| formula | symmetry | system | theory | calculated band gap [eV] | expt. |
|---|---|---|---|---|---|
| half-Heusler ZrPdSn | - | +2% biaxial strain in the (111) plane | SCAN0 | 1.26 | - |
| ScVO4 | Cmcm, no. 63 | - | HSE06 | 4.59 | ScVO4 (I41/amd): optical gap 3.49 eV (77 K, lowest band of the luminescence excitation spectrum) |
| Ta2VPt | P4/mmm | - | r2SCAN+SOC | 0.00 | - |
| InAl5As6 | R3, no. 146 | - | HSE06 | 2.27 | - |